First-principles data

[G0W0 from r2SCAN] Ra2Ba2O7 [P4/nmm, no. 129]: calculated band gap by G0W0 = 3.80 eV
[G0W0 from r2SCAN] hexagonal Be3N2: calculated band gap by G0W0 = 5.46 eV; vs experiment: Be3N2 (Ia-3): band gap 3.8 eV (film, ellipsometry)
[G0W0 from r2SCAN] Al2Si9C9O4 [P3m1]: calculated band gap by G0W0 = 1.97 eV
[G0W0 from r2SCAN] Na2InGaGe4N8 [P1]: calculated band gap by G0W0 = 3.10 eV
[G0W0 from r2SCAN] Ba4Na2O5 [P-1, no. 2]: calculated band gap by G0W0 = 4.76 eV
[G0W0 from r2SCAN] ordered K0.25Na0.75GaTe2 [Cc, no. 9]: calculated band gap by G0W0 = 2.29 eV
[G0W0 from r2SCAN] WSr3N4 [Pmn21, no. 31]: calculated band gap by G0W0 = 3.34 eV
[G0W0 from r2SCAN] NbCrInO7 [P-3, no. 147]: calculated band gap by G0W0 = 3.79 eV